ZnRb2GeSe4 (#121) was studied in PBEsol (remark: without LO-TO splitting), where its top optical phonon equals 278 cm-1.
Within HSE06, LaCoAl5 (P4/mmm) (at 3 GPa) (remark: without LO-TO splitting) is found to have a top optical phonon of 401 cm-1.
intermetallic Ta3Au2 (#139) was studied in PET-OMAD-S (machine-learned potential) (remark: without LO-TO splitting), where its top optical phonon equals 181 cm-1.
InGeTe (#166) was studied in LDA (remark: without LO-TO splitting), where its top optical phonon equals 254 cm-1.
Li5Cu (P4/mmm) was studied in PET-OMAD-S (machine-learned potential) (remark: without LO-TO splitting), where its top optical phonon equals 357 cm-1.
Within MACE-MPA-0 (machine-learned potential), Cr3N2 (chromium nitride) (#166) (-2.4% strain applied along the [1-100] axis) (remark: without LO-TO splitting) is found to have a top optical phonon of 472 cm-1.
Within WC, C11b Pd2Hf (remark: without LO-TO splitting) is found to have a top optical phonon of 190 cm-1.
Within SevenNet-0 (machine-learned potential), Sc2Ru3Pt (R-3m) (remark: without LO-TO splitting) is found to have a top optical phonon of 322 cm-1.
Within MACE-MPA-0 (machine-learned potential), Rb3ClI2 (#164) (remark: without LO-TO splitting) is found to have a top optical phonon of 128 cm-1.
SnHg2GeP4 (#82) was studied in N12 (remark: without LO-TO splitting), where its top optical phonon equals 368 cm-1.
intermetallic Zr2TiCu (#123) was studied in PBEsol (remark: without LO-TO splitting), where its top optical phonon equals 239 cm-1.
Ti2GaGe3 (Amm2) (+1.6% biaxial strain in the (001) plane) was studied in PBEsol (remark: without LO-TO splitting), where its top optical phonon equals 283 cm-1.
Within r2SCAN, SrCaAu2Ga2 (P-3m1) (+0.75% uniaxial strain along [1-100]) (remark: without LO-TO splitting) is found to have a top optical phonon of 206 cm-1.
TaVN (tantalum vanadium nitride) (#164) was studied in PET-MAD-S 1.6 (machine-learned potential) (remark: without LO-TO splitting), where its top optical phonon equals 589 cm-1.
Within r2SCAN+D3(BJ), BiPS2I2 (#6) (remark: without LO-TO splitting) is found to have a top optical phonon of 438 cm-1.
Zr2InN (zirconium indium nitride) (#194) (+1.5% [0001] uniaxial strain, lateral dimensions fixed) was studied in r2SCAN (remark: without LO-TO splitting), where its top optical phonon equals 498 cm-1.
PtAu2 (C2/m) (-2.4% uniaxial strain along [100]) was studied in r2SCAN (remark: without LO-TO splitting), where its top optical phonon equals 162 cm-1.
Within PBEsol, wurtzite BP (P63mc) (remark: without LO-TO splitting) is found to have a top optical phonon of 810 cm-1. Measurements on BP (zinc blende, F-43m) find a highest zone-centre phonon of 794 cm⁻¹ (300 K, Raman scattering).
Within HSE06, LuNa2GaS4 (lutetium sodium gallium sulfide) (#82) (remark: without LO-TO splitting) is found to have a top optical phonon of 356 cm-1.
Within optB86b-vdW, ZnTe (zinc telluride) (#181) (remark: without LO-TO splitting) is found to have a top optical phonon of 194 cm-1. In the lab, ZnTe (zinc blende, F-43m) shows a highest zone-centre phonon of 177 cm⁻¹ (single crystal, 300 K, off-resonance Raman).
intermetallic TiTa2Mo6 (#162) was studied in EAM (force field) (remark: without LO-TO splitting), where its top optical phonon equals 273 cm-1.
Zn4BeS4Te (#160) was studied in r2SCAN (remark: without LO-TO splitting), where its top optical phonon equals 592 cm-1.
Co2Zn2Ge (cobalt zinc germanide) (#164) was studied in HSE12 (remark: without LO-TO splitting), where its top optical phonon equals 290 cm-1.
Within PBEsol, double perovskite TaScBa2O6 (remark: without LO-TO splitting) is found to have a top optical phonon of 809 cm-1.
B5AlAs2Sb4 (#156) was studied in MACE-MPA-0 (machine-learned potential) (remark: without LO-TO splitting), where its top optical phonon equals 508 cm-1.
Within PET-OMAD-S (machine-learned potential), intermetallic WNi2 (#71) (remark: without LO-TO splitting) is found to have a top optical phonon of 263 cm-1.
Within HSE06, BaPt4Cd (F-43m) (-1% biaxial strain in the (001) plane) (remark: without LO-TO splitting) is found to have a top optical phonon of 203 cm-1.
SnGe4C (#119) was studied in PBEsol (remark: without LO-TO splitting), where its top optical phonon equals 465 cm-1.
Within HSE06, TlLi2PO4 (#121) (-1% strain applied along the [100] axis) (remark: without LO-TO splitting) is found to have a top optical phonon of 1001 cm-1.
MgCd2Zn3Te6 (magnesium cadmium zinc telluride) (#156) was studied in r2SCAN (remark: without LO-TO splitting), where its top optical phonon equals 279 cm-1.
Within PBEsol, intermetallic WPd3 (#139) (-1% strain applied along the [110] axis) (remark: without LO-TO splitting) is found to have a top optical phonon of 242 cm-1.
KNa2ZnH5 (potassium sodium zinc hydride) (#71) ((001) plane strained biaxially by -0.5%) was studied in PBEsol (remark: without LO-TO splitting), where its top optical phonon equals 1299 cm-1.